{"compound": "O'3-sodium nickel oxide", "space_group": "C2/m", "method": "DFT-r2SCAN", "unit-cell parameter a [Å]": 5.325, "cell length b [Å]": 2.828, "lattice parameter c [Å]": 5.537, "ρ_calc [g/cm^3]": 4.843, "⟨dNN⟩ [Å]": 2.001, "∠(a, c) of the conventional cell [°]": 110.8, "lab value": "a = 5.319, b = 2.845, c = 5.583 Å (Rietveld refinement of powder X-ray and neutron diffraction, on the paper's own axes), density = 4.72 g/cm³ (monoclinic low-temperature form)"}
{"compound": "Ruddlesden-Popper Sr2ZrO4", "space_group": "I4/mmm", "system": "-1.6% uniaxial strain along [001]", "method": "rigid-ion Morse (force field)", "average volume per atom [A^3/atom]": 15.7}
{"compound": "Ga4In4ScY3N12", "space_group": "P3m1", "system": "at the lattice parameters of Y3ScIn4Al4N12", "method": "DFT-HSE06", "calculated energy band gap [eV]": 2.64}
{"compound": "MoHfSe5", "space_group": "I4mm", "system": "under an applied pressure of 3 GPa", "method": "DFT-r2SCAN", "calculated energy band gap [eV]": 0.00}
{"compound": "WN (tungsten mononitride)", "space_group": "P6_3mc", "system": "starting from the wurtzite structure", "method": "RPBE", "DOS within ~0.2 eV of EF [states/eV per atom]": 0.671, "Fermi velocity averaged over the Fermi surface [10⁵ m/s]": 4.015}
{"compound": "MoGeSi", "space_group": "I4mm", "system": "+0.8% (001) biaxial strain", "method": "DFT-PBEsol", "strain perpendicular to the (001) plane [%]": -0.325}
{"compound": "Mn2BiYO7", "space_group": "Imma", "method": "DFT-r2SCAN", "net spin moment [μB per atom]": 0.55}
{"compound": "Ti2ZrHfO8", "space_group": "Cmm2", "method": "GW (G₀W₀@PBEsol)", "calculated minimum direct band gap [eV]": 4.081}
{"compound": "HgGa2S4 (mercury thiogallate)", "space_group": "Ama2", "system": "+2.4% (001) biaxial strain", "method": "GLLB-SC", "calculated minimum direct band gap [eV]": 1.686, "lab value": "unstrained HgGa2S4 (I-4): smallest direct gap = 2.85 eV (single crystal, 300 K, approximate, onset of direct transitions, Schottky barrier photosensitivity spectrum)"}
{"compound": "cubic HfO2", "space_group": "Fm-3m", "system": "at 3 GPa", "method": "DFT-HSE06", "calculated minimum direct band gap [eV]": 5.445, "lab value": "HfO2 (phase not stated) at ambient pressure: smallest direct gap = 5.9 eV"}
{"compound": "WS2", "system": "sheet, +3% uniaxial strain along a shortest lattice vector", "method": "DFT-PBE", "DOS within ~0.2 eV of EF [states/eV per atom]": 0.331, "E_strain [meV atom⁻¹]": 7.753, "uniaxial stress (tension positive) [N/m]": 2.673}
{"compound": "Sn2Pb2RbCsO7", "space_group": "P3", "system": "uniaxial [1-100] strain of +3%", "method": "DFT-PBEsol", "remark": "doubtful: the cells may differ in a second way, such as a distortion that only some of them made, so their differences needn't come from the stated change", "lattice parameter c [Å]": 8.566, "ρ_calc [g/cm^3]": 5.685, "⟨dNN⟩ [Å]": 2.152, "shortest Sn nearest-neighbour distance [Å]": 1.951, "longest center-to-vertex distance in the Sn coordination polyhedron [Å]": 1.981, "average transverse strain [%]": -1.456}
{"compound": "TaHfLi2", "space_group": "Pmm2", "method": "DFT-PBE", "DOS within ~0.2 eV of EF [states/eV per atom]": 0.658, "Fermi velocity averaged over the Fermi surface [10⁵ m/s]": 4.367}
{"compound": "InI3 (indium(III) iodide)", "system": "2D sheet", "method": "rSCAN", "CBM effective mass [mₑ]": 1.29}
{"compound": "Al3Hf3C5", "space_group": "P6_3/mmc", "system": "-0.5% (0001) biaxial strain", "method": "DFT-PBEsol", "strain perpendicular to the (0001) plane [%]": 0.256}
{"compound": "fcc magnesium", "method": "PET-MAD-S 1.6 (machine-learned potential)", "isotropic shear modulus μ (Hill approximation) [GPa]": 15.81, "VRH Young's modulus [GPa]": 41.67, "C11 [GPa]": 46.75, "C12 [GPa]": 33.70, "C44 [GPa]": 28.18, "ν_VRH": 0.318, "lab value": "Mg (hcp, P63/mmc): shear modulus = 17 GPa, Young's modulus = 45 GPa (298 K), Poisson's ratio = 0.28"}
{"compound": "Ir3ZrSi3Ge", "space_group": "Pm", "method": "DFT-r2SCAN", "remark": "doubtful: it includes the strain energy of another functional's geometry", "formation energy [eV atom⁻¹]": -0.60}
{"compound": "BaSrZr2O6", "space_group": "P4/mmm", "system": "+3.6% shear strain between [100] and [001]", "method": "MACE-MPA-0 (machine-learned potential)", "E_strain [meV atom⁻¹]": 4.444, "τ [GPa]": 2.621}
{"compound": "Pb2GeSiO8", "space_group": "I-4", "method": "DFT-r2SCAN", "remark": "doubtful", "directionally averaged hole effective mass (harmonic mean) [mₑ]": 2.475}
{"compound": "In2CdSe2Te2", "space_group": "C2", "method": "WC", "CBM effective mass [mₑ]": 0.09}
{"compound": "Al3Cu4Ru3", "space_group": "Pm", "system": "under an applied pressure of 5 GPa", "method": "revTPSS", "DOS within ~0.2 eV of EF [states/eV per atom]": 0.527}
{"compound": "Au3CsSe2", "space_group": "P-3m1", "system": "-2.25% (10-10) biaxial strain", "method": "DFT-r2SCAN", "lowest zone-center optical phonon frequency (negative if imaginary) [1/cm]": 36.32}
{"compound": "Sn2CaSrO6", "space_group": "P4/mmm", "method": "rigid-ion Morse (force field)", "incompressibility [GPa]": 157}
{"compound": "Al2CuRuNi2", "space_group": "P-4m2", "system": "under an applied pressure of 20 GPa", "method": "DFT-PBEsol", "unit-cell parameter a [Å]": 3.930, "lattice parameter c [Å]": 5.124, "ρ_calc [g/cm^3]": 7.050, "⟨dNN⟩ [Å]": 2.304, "shortest Ni nearest-neighbour distance [Å]": 2.324, "longest center-to-vertex distance in the Ni coordination polyhedron [Å]": 2.783}
{"compound": "MoZrS4", "space_group": "P-6m2", "method": "LDA (VWN)", "remark": "doubtful", "DOS within ~0.2 eV of EF [states/eV per atom]": 0.190}
{"compound": "AlGa2ScN4", "space_group": "P-42m", "system": "under an applied pressure of 16 GPa", "method": "DFT-HSE06", "calculated minimum direct band gap [eV]": 4.822}
{"compound": "Ga4Pt4YLa", "space_group": "P4mm", "system": "-1% (001) biaxial strain", "method": "DFT-PBE", "remark": "doubtful: it includes the strain energy of another functional's geometry", "E_strain [meV atom⁻¹]": 7.010}
{"compound": "VCuCa3O6", "space_group": "C2/c", "method": "DFT-r2SCAN", "net spin moment [μB per atom]": 0.18}
{"compound": "ordered Si0.5Ge0.25Sn0.25", "space_group": "P3m1", "system": "-1.5% (0001) biaxial strain", "method": "DFT-PBEsol", "average volume per atom [A^3/atom]": 23.2}
{"compound": "HgTe", "space_group": "F-43m", "system": "+2.4% uniaxial strain along [001]", "method": "MACE-MPA-0+D3(BJ) (machine-learned potential)", "lowest zone-center optical phonon frequency (negative if imaginary) [1/cm]": 103.7}
{"compound": "AlGa4P2As3", "space_group": "R3m", "system": "-1% (0001) biaxial strain", "method": "DFT (LDA)", "average volume per atom [A^3/atom]": 20.9}
{"compound": "GaAs (gallium arsenide)", "system": "-0.75% (001) biaxial strain", "method": "PET-OMat-S (machine-learned potential)", "E_strain [meV atom⁻¹]": 0.928, "mean in-plane stress (negative in compression) [GPa]": -0.809}